Calculated properties

| compound | symmetry | functional | mean atomic volume [A^3/atom] | experiment |
|---|---|---|---|---|
| Ga₃PdRh₂Sc₃ | P6̄2m | r²SCAN | 16.9 | - |
| C₈H₈ClNO₂ | P2₁ | r²SCAN+rVV10 | 9.8 | volume 10.68 Å³/atom (293 K, diffraction) |